GGA-PBE predicts that SrHfZn2 (P4/mmm, no. 123) (under uniaxial strain of +1% in the [001] direction) has a volume per atom of 22.6 Å3/atom.
r²SCAN gives ordered Ga0.5Al0.5P (P3m1, no. 156) (under uniaxial strain of +2% in the [1-100] direction) a volume per atom of 20.7 Å3/atom.
PET-MAD-S 1.6 (machine-learned potential) gives SnC (tin carbide) (R3m, no. 160) a volume per atom of 16.1 Å3/atom.
GGA-PBEsol gives Li3Al2Bi2 (C2/m, no. 12) ((100) biaxial strain, ε = -2.4%) a volume per atom of 22.3 Å3/atom.
GGA-PBEsol gives Ni4Ag5Sn3 (P3m1, no. 156) (at a pressure of 3 GPa) a volume per atom of 15.3 Å3/atom.
GGA-PBEsol gives ScPb2PS6 (Fm-3m) a volume per atom of 20.5 Å3/atom.
EAM (force field) gives MgAg (P3m1, no. 156) a volume per atom of 19.6 Å3/atom. Experimentally, MgAg (Pm-3m) has a volume of 18.16 Å³/atom (diffraction).
rev-vdW-DF2 gives ordered Hf0.8Zr0.2Se2 (P-3m1, no. 164) ((0001) biaxial strain, ε = -0.8%) a volume per atom of 24.9 Å3/atom.
PET-OMAD-S (machine-learned potential) predicts that rock-salt titanium mononitride (Fm-3m, no. 225) ((110) biaxial strain, ε = +3%) has a volume per atom of 9.6 Å3/atom. Experiment gives unstrained TiN (Fm-3m) a volume of 9.51 Å³/atom (diffraction).
GGA-PBEsol predicts that ZrSi2C3 (P6_3mc, no. 186) has a volume per atom of 12.1 Å3/atom.
GGA-PBEsol gives CrNbN2 (P-6m2, no. 187) (AFM, alternating (10-11) planes) a volume per atom of 9.4 Å3/atom.
GGA-PBEsol gives fluorite-type PtAl2 (Fm-3m) (+1% biaxial strain in the (001) plane) a volume per atom of 17.2 Å3/atom. Experimentally, unstrained PtAl2 (Fm-3m) has a volume of 17.20 Å³/atom (diffraction).
MACE-MPA-0 (machine-learned potential) predicts that AuAlO2 (P3m1, no. 156) has a volume per atom of 13.6 Å3/atom.
CHGNet 0.3.0 (machine-learned potential) gives KCdI3 (Pm-3m, no. 221) (at a pressure of 6 GPa) a volume per atom of 34.9 Å3/atom.
GGA-PBEsol predicts that NiAs-type ScTe (P63/mmc) (+3% biaxial strain in the (0001) plane) has a volume per atom of 25.1 Å3/atom.
SevenNet-0 (machine-learned potential) gives Zr2VRu3Si3 (Amm2, no. 38) ((001) biaxial strain, ε = +1%) a volume per atom of 15.5 Å3/atom.
MACE-MPA-0+D3(BJ) (machine-learned potential) gives 15R-zinc sulphide a volume per atom of 19.5 Å3/atom. When it is measured, the volume is 19.85 Å³/atom (15-layer polytype, diffraction).
SevenNet-l3i5 (machine-learned potential) predicts that Ga4Al2P3As3 (P3m1, no. 156) has a volume per atom of 22.2 Å3/atom.
GGA-PBEsol predicts that ScAlTe2H2 (Pmm2, no. 25) (at a pressure of 4 GPa) has a volume per atom of 15.7 Å3/atom.
GGA-PBE gives YGa2N3 (Cm, no. 8) (at a pressure of 2.5 GPa) a volume per atom of 13.8 Å3/atom.
PET-OMat-S (machine-learned potential) predicts that ordered Cs0.75Rb0.25Cl (Cmmm, no. 65) (Cmmm ordered phase, 33% dissimilar pairs) has a volume per atom of 36.0 Å3/atom.
rev-vdW-DF2 gives TiSnS3Se (P3m1, no. 156) a volume per atom of 21.8 Å3/atom.
PBE+D3(BJ) predicts that 1T-TiTe2 (P-3m1) has a volume per atom of 25.1 Å3/atom. In the lab, it shows a volume of 26.76 Å³/atom (diffraction).
MACE-MPA-0 (machine-learned potential) predicts that Zr2N (P4_2/mnm, no. 136) has a volume per atom of 16.3 Å3/atom.